| Crystal | Space group | System | Theory | Remark | Result | lab value |
|---|---|---|---|---|---|---|
| zincospiroffite (Zn2Te3O8) | - | - | HSE06+D3 | of the electrons alone, at long wavelengths | refractive index n 1.97; optical anisotropy Δn 0.229 | - |
| pyrophanite (MnTiO3) | R-3, #148 | - | revPBE | the highest of several in any direction | longitudinal optical phonon frequency at the Γ point 657 1/cm | - |
| hexagonal La2O3 | - | - | AM05 | - | volume 16 Å³ per atom | La2O3 (Ia-3): volume = 18.62 Å³/atom (diffraction) |
| stephanite (Ag5SbS4) | - | - | r2SCAN0 | - | lattice parameter along the a axis 7.796 Å; lattice parameter b 12.470 Å; unit-cell parameter c 8.806 Å | a = 7.873, b = 12.467, c = 8.583 Å (diffraction, on the paper's own axes) |
| Nb2CAs MAX phase | P63/mmc | - | LAK | - | longitudinal acoustic velocity (v_L) 6.93 km s⁻¹; transverse sound velocity v_t 4.04 km s⁻¹; Debye temp. 542 K | Debye temperature = 520 K (211 MAX phase, calorimetric) |
| Tl4Nb2S11 | P-1, #2 | - | HSE06, corrected for spin-orbit coupling | - | calculated energy gap 2.0 eV | - |
| Pr2Te4O11 | C2/c | - | HSE06 | - | volume 16 Å³ per atom | volume = 15.30 Å³/atom (diffraction) |
| full-Heusler Ru2VSi | - | - | HSEsol | - | calculated energy gap 0.0 eV | - |
| η-Ti4Ni2O | - | - | PBE | - | incompressibility 171 GPa | - |
| MnAl2O4 spinel | Fd-3m | - | vdW-DF3-opt2 | - | volume 10 Å³ per atom | - |
| NaBO2 | R-3c, #167 | - | AM05 | - | volume 11 Å³ per atom | volume = 11.08 Å³/atom (diffraction) |
| AgPd(IO3)3 | P-1, #2 | - | B3LYP | it relaxed far from the starting structure | calculated minimum direct band gap 3.63 eV | - |
| Tl2Te3 | Cc | - | OFR2 | - | lattice parameter along the a axis 11.874 Å; lattice parameter b 6.704 Å; unit-cell parameter c 10.191 Å; ∠(a, c) 122.08 degrees | - |
| InSb2Se4Br | C2/m, #12 | on the r2SCAN+rVV10 structure | PBE0 | - | calculated energy gap 2.2 eV | band gap = 1.35 eV (UV-vis diffuse reflectance) |
| RbTi2(PO4)3 | R-3c | - | BLYP | - | incompressibility 112 GPa | bulk modulus = 104 GPa (R-3c, single crystal, high-pressure single-crystal XRD) |
| rock-salt NbC | Fm-3m | - | vdW-DF-cx | - | long-wavelength transverse optical (TO) phonon frequency 539 1/cm | zone-centre TO phonon = 17 THz (zone-centre optical mode, TO and LO not distinguished) |
| FeCr2O4 | Fd-3m, #227 | - | PBE | - | isotropic shear modulus 60.1 GPa; Young's modulus of a randomly oriented polycrystal 162 GPa; polycrystalline Poisson's ratio ν 0.348; elastic stiffness c11 238 GPa; elastic stiffness c12 148 GPa; elastic stiffness c13 148 GPa | shear modulus = 104.9 GPa (chromite, spinel, single crystal, 298 K), C11 = 322.5 GPa (chromite, single crystal, 298 K), C12 = 143.7 GPa (chromite, single crystal, 298 K) |
| LiCa3OsO6 | R-3c, #167 | - | r2SCAN | - | m_spin(Os) 1.32 Bohr magnetons | ordered moment = 2.2 μB (for Os, neutron powder diffraction) |
| RbH2PO4 | I-42d, #122 | - | r2SCAN+D4 | - | lattice parameter along the a axis 7.527 Å; unit-cell parameter c 7.229 Å | a = 7.58, c = 7.28 Å (H2_2 (KH2PO4 type)) |
| CaC2-type KO2 | - | - | HSE06 | - | m_spin(O) 0.31 Bohr magnetons | - |
| TlAgTe2 | I-4m2 | - | SCAN | - | formation enthalpy 0.0 eV per atom | formation enthalpy = -71.51 kJ/mol (298 K, EMF) |
| AsSeI | P21/c | - | HSE06 | it relaxed far from the starting structure | calculated minimum direct band gap 2.60 eV | - |
| Mo2S3 | P21/m, #11 | - | PBE0 | - | formation enthalpy -0.8 eV per atom | formation enthalpy = -427 kJ/mol (298 K) |
| Cs2Sb | Pnma, #62 | - | B3LYP | - | volume 54 Å³ per atom | volume = 46.27 Å³/atom (diffraction) |
| TlAsSe2 | P21/c | - | HSEsol | - | calculated energy gap 1.4 eV | - |
| TiFe | Pm-3m, #221 | - | BLYP | - | elastic stiffness c33 352 GPa; elastic stiffness c44 62.8 GPa; elastic stiffness c66 62.8 GPa | C44 = 74.9 GPa (B2 (CsCl type), ultrasonic resonance and velocity) |
| B20 FeGe | - | - | PBEsol | - | volume 12 Å³ per atom | volume = 12.89 Å³/atom (diffraction) |
| monoclinic HfO2 | - | - | PBE | - | calculated minimum direct band gap 4.11 eV | smallest direct gap = 5.61 eV (monoclinic, powder, 300 K, diffuse reflectance) |
| RbPSe6 | Pca21 | - | HSE06 | - | formation enthalpy -0.4 eV per atom | - |
| Pd2ZrGa | Fm-3m, #225 | - | revPBE | - | formation enthalpy -0.7 eV per atom | - |
| CsIO3 | R3m | - | r2SCAN | - | lattice parameter along the a axis 6.629 Å; unit-cell parameter c 8.114 Å | a = 6.605, c = 8.087 Å (296 K, diffraction) |
| 3C-SiC | F-43m | - | optB86b-vdW | - | longitudinal acoustic velocity (v_L) 12.1 km s⁻¹; transverse sound velocity v_t 7.68 km s⁻¹; Debye temp. 1138 K | longitudinal speed of sound = 11.2 km/s (cubic), Debye temperature = 1200 K (3C); SiC (phase not stated): transverse speed of sound = 7.27 km/s |